V2MoSi (space group Ama2) was studied in SevenNet-0 (machine-learned potential) (remark: without LO-TO splitting), where its highest Γ-point phonon frequency equals 287 cm-1.

monoclinic CrV3P4 (space group Pm, No. 6) (-2% (001) biaxial strain) was studied in HSE06, where its theoretical bandgap energy equals 0.0 eV.

Within PET-MAD-S 1.6 (machine-learned potential), tetragonal Pb5SnSe3S3 (space group P4/mmm, No. 123) is found to have a G_VRH of 24.94 GPa, a polycrystalline Young's modulus (Hill) of 64.47 GPa, a stiffness matrix element C11 of 84.69 GPa, a stiffness matrix element C12 of 54.36 GPa, a stiffness matrix element C13 of 16.85 GPa and a stiffness matrix element C33 of 120.7 GPa.

Within PBEsol, tetragonal Co2B (space group I4/mcm, No. 140) (NM calculation) is found to have a density of states N(E) averaged over approximately E_F ± 0.4 eV of 1.587 states/eV per atom and an energy relative to the ferromagnetically initialized state of 56.42 meV per Co atom.

Within HSE06, trigonal MgZn5Se2Te4 (space group P3m1, No. 156) is found to have a theoretical smallest direct gap of 1.664 eV.

As measured, FePd3 (Cu3Au type, Pm-3m) at ambient pressure has an ordered moment of 2.7 μB (for Fe). L12 FePd3 (7.5 GPa) was studied in LDA, where its density of states N(E) averaged over approximately E_F ± 0.2 eV equals 1.132 states/eV per atom, its degree of spin polarisation around E_F equals -55.02 % and its largest atomic spin magnetic moment equals 3.086 μB.

monoclinic RuPd2NiSi4 (space group Pm, No. 6) (-0.5% strain applied along the [010] axis) was studied in r2SCAN-L, where its density of states N(E) averaged over approximately E_F ± 0.2 eV equals 0.231 states/eV per atom.

rhombohedral AlGaSe2Te (space group R3m, No. 160) was studied in HSE06+D3(BJ) (remark: doubtful: it includes the strain energy of another functional's geometry), where its E_f equals -0.6 eV per atom.

Within rev-vdW-DF2, orthorhombic PbMgSe2 (space group Amm2, No. 38) is found to have a V/N of 26 Å³/atom.

Sn3Mg2Se2Te3 (space group Immm) (-0.75% biaxial strain in the (001) plane) was studied in PET-MAD-S 1.6 (machine-learned potential), where its strain energy equals 0.876 meV atom⁻¹ and its mean biaxial stress (tension positive) equals -0.672 GPa.

trigonal Ti3TaCd2C2 (space group P3m1, No. 156) (lattice parameters set to Ti3TaIn2C2 values) was studied in r2SCAN, where its theoretical bandgap energy equals 0.0 eV.

Sr2Al2O5 (space group Immm) was studied in HSE06, where its a equals 3.737 Å, its b-axis lattice constant equals 6.025 Å, its unit-cell parameter c equals 15.90 Å, its crystallographic density D_x equals 2.868 g/cm^3 and its average nearest-neighbor distance equals 1.870 Å.

rhombohedral Ca2LaBiO6 (space group R-3, No. 148) was studied in PBEsol (remark: doubtful), where its electron effective mass equals 0.65 m0.

trigonal CaScCu2Ge2 (space group P-3m1, No. 164) was studied in r2SCAN, where its a equals 4.215 Å, its unit-cell parameter c equals 7.113 Å, its crystallographic density D_x equals 5.422 g/cm^3 and its average nearest-neighbor distance equals 2.620 Å.

Experiment gives Pt2Si3 (P63/mmc) a = 3.841, c = 11.924 Å (film, X-ray diffraction). hexagonal Pt2Si3 (space group P6_3/mmc, No. 194) was studied in r2SCAN, where its a equals 3.910 Å, its unit-cell parameter c equals 12.02 Å, its crystallographic density D_x equals 9.905 g/cm^3 and its average nearest-neighbor distance equals 2.463 Å.

Within r2SCAN, Nb4Al2BC (space group P312) (on the lattice of Nb4Ga2BC) is found to have an average nearest-neighbor distance of 2.351 Å and an average distance from the Al site to its 12 nearest neighbors of 2.998 Å.

In3Y4BN8 (space group P3m1) was studied in PBEsol, where its theoretical bandgap energy equals 0.2 eV.

1T-NbTe2 (space group P-3m1, No. 164) was studied in r2SCAN, where its density of states N(E) averaged over approximately E_F ± 0.2 eV equals 0.617 states/eV per atom and its average band velocity magnitude at E_F equals 4.637 10⁵ m/s.

Within MS2, trigonal MgZnTe2 (space group P3m1, No. 156) is found to have a theoretical smallest direct gap of 1.806 eV.

tetragonal LuCu2O4 (space group I4_1/a, No. 88) (+1% strain applied along the [001] axis) was studied in r2SCAN, where its total magnetic moment per atom equals 0.1 μB/atom.

Within PBEsol, monoclinic CuNiCo2O4 (space group P2/m, No. 10) is found to have a density of states N(E) averaged over approximately E_F ± 0.2 eV of 0.465 states/eV per atom.

trigonal TiWAl10 (space group P312, No. 149) (+1.5% biaxial strain in (0001), no Poisson relaxation) was studied in MACE-MPA-0 (machine-learned potential), where its strain energy equals 5.949 meV atom⁻¹ and its mean biaxial stress (tension positive) equals 3.909 GPa.

Within r2SCAN+D3(BJ), Lu2Br5 (space group P21/m) (+1.5% uniaxial strain along [010]) is found to have an a of 7.905 Å, a b-axis lattice constant of 3.863 Å, a unit-cell parameter c of 12.96 Å, a crystallographic density D_x of 6.293 g/cm^3, an average nearest-neighbor distance of 2.813 Å and a shortest center-to-vertex distance in the Lu coordination polyhedron of 2.763 Å.

Measurements on unstrained Cu2CdSnS4 (I-42m) find a band gap of 1.38 eV. stannite Cu2CdSnS4 (+0.5% strain applied along the [110] axis) was studied in AM05 (remark: doubtful: the gap is so narrow that the bands may be crossed or inverted), where its theoretical bandgap energy equals 0.1 eV.